DFT results

crystal & symmetry & system & functional & remark & result & experiment \\
\hline
V2O3 & C2/m & - & CHGNet 0.3.0 (machine-learned potential) & doubtful: it relaxed to a cell whose proportions differ from the given one's by over 8% & volume 11 Å³ per atom & V2O3 (R-3c): volume = 9.91 Å³/atom (diffraction) \\
Ti3RhPt2 & P4/mmm & (110) surface, 8.0 Å film & HISS & - & calculated band gap 0.0 eV & - \\
monoclinic Sc2InAl5N8 & Pm & neutral N vacancy (site 5 of 8), 32-atom cell, from the pure elements & HSE06 & doubtful: it includes the strain energy of another functional's geometry & formation energy 2.8 eV & - \\
Li2NiO2 & - & (0001) surface slab, about 10 Å thick, with Ag for the outermost Li & PBEsol & - & magnetic moment 0.3 μB per atom & - \\
rhombohedral CdI2 & R-3m & freestanding sheet, 2 layers & HSE06+D3 & - & mean distance to the nearest neighbour 3.002 Å; height between the outermost atoms 10.45 Å; mean spacing of the layers 7.028 Å & - \\
tetragonal Fe2Ir9Rh & P4/mmm & neutral Rh vacancy, 48-atom cell & r2SCAN & - & density of states within about 0.4 eV of the Fermi level 0.943 states/eV per atom; spin polarisation near the Fermi level 12.99 %; largest spin moment on one atom 3.227 μB & - \\
rhombohedral KAsF6 & R-3m & (11-20) facet, 7.5 Å film & PBEsol & - & surface energy 0.1 J/m² & - \\
MoMn2B4 & Immm & (100) surface, 4.5 Å film & r2SCAN & - & magnetic moment 0.7 μB per atom & - \\
triclinic Hf2TiMo3N6 & P1 & neutral Hf vacancy (site 2 of 2), 36-atom cell, from the pure elements & optPBE-vdW & doubtful: it includes the strain energy of another functional's geometry & formation energy 3.6 eV & - \\
cubic Y2ZnAl & Fm-3m & (110) facet, 5.0 Å film & r²SCAN+D3(BJ)-ATM+SOC & - & surface energy 1.3 J/m² & - \\
trigonal HfZrCSb & P-3m1 & (11-20) facet, 6.8 Å film & r2SCAN & - & density of states within about 0.2 eV of the Fermi level 0.438 states/eV per atom & - \\
Ag3Cu2 & P4/nmm & (101) surface, 8.4 Å film & AM05 & - & calculated band gap 0.0 eV & - \\
trigonal YPt2B & P3_212 & Co replacing Pt, 1 in 18 & r²SCAN+rVV10 & - & substitution energy 1.8 eV & - \\
full-Heusler MnFe2Ge & - & (110) facet, 6.0 Å film & SevenNet-l3i5 (machine-learned potential) & - & surface energy 1.4 J/m² & - \\
tetragonal Co4AgAl5 & P4/mmm & (110) facet, 6.0 Å film & r2SCAN & - & mean distance to the nearest neighbour 2.452 Å; distance between the film's outermost nuclei 4.172 Å; shortest distance between two atoms 2.376 Å & - \\
hexagonal MgLaCu & P-62m & (10-10) facet, 13.2 Å film & HSE06 & - & density of states within about 0.2 eV of the Fermi level 0.846 states/eV per atom & - \\
tetragonal Nb5WSn2 & P-4m2 & - & r2SCAN & - & volume 18 Å³ per atom & - \\
tetragonal Ti2Sn & I4/mmm & neutral antisite Ti on the Sn sublattice, 27-atom cell, Sn-rich & MACE-MPA-0 (machine-learned potential) & - & formation energy 1.3 eV & - \\
monoclinic MgSc2TaN4 & P2/m & Mo replacing Ta, 1 in 4 & PBEsol & - & substitution energy 2.0 eV & - \\
Sc2ZrPd & P4/mmm & (110) surface, 9.3 Å film & HSE06 & - & density of states within about 0.2 eV of the Fermi level 0.676 states/eV per atom & - \\
orthorhombic Cu2HgSnSe2Te2 & Fmm2 & - & r²SCAN+D3(BJ)-ATM & - & density of states within about 0.4 eV of the Fermi level 0.138 states/eV per atom & - \\
Li6PO5Cl & F-43m & neutral Cl interstitial, 52-atom cell, from the pure elements & HSE06 & doubtful: it includes the strain energy of another functional's geometry & formation energy 6.9 eV & - \\
hexagonal V4C2PS & P-6m2 & (11-20) facet, 7.6 Å film & PBEsol & - & density of states within about 0.2 eV of the Fermi level 0.780 states/eV per atom & - \\
orthorhombic AuInTe2 & Pccm & - & r²SCAN+rVV10 & - & formation energy -0.3 eV per atom & - \\
orthorhombic SrSn5 & Immm & (010) facet, 10.4 Å film & LDA & - & calculated band gap 0.0 eV & - \\
orthorhombic BaNCOI & Pnma & (001) facet, 11.8 Å film & PBEsol & - & electron affinity 1.6 eV & - \\
HfSe2 & R-3m & - & SCAN+rVV10 & - & calculated smallest direct gap 1.699 eV & HfSe2 (1T, P-3m1): smallest direct gap = 2.02 eV (reflectivity) \\
HfVO4 & - & (001) surface slab, about 10 Å thick ({110} on the underlying tetragonal axes), with Se for the outermost O & PBEsol & doubtful & density of states within about 0.2 eV of the Fermi level 0.442 states/eV per atom; spin polarisation near the Fermi level 93.33 % & - \\
tetragonal La2ZrRh4Sb3 & P-4m2 & neutral Sb vacancy (4-fold site), 30-atom cell & r²SCAN-L & - & density of states within about 0.4 eV of the Fermi level 0.739 states/eV per atom & - \\
titanite-type CaGe2O5 & C2/c & Pt substituting for Ca, 1 in 4 & HSE12 & - & calculated widest gap near the Fermi level 3.146 eV; calculated gap between filled and empty levels 3.146 eV & - \\
monoclinic Si3CGe2 & Cm & - & LDA & - & density of states within about 0.4 eV of the Fermi level 0.061 states/eV per atom & - \\
SrIr2Ge2 & I4/mmm & Pt substituting for Ir, 1 in 10 & HSE06 & - & density of states within about 0.4 eV of the Fermi level 0.221 states/eV per atom & - \\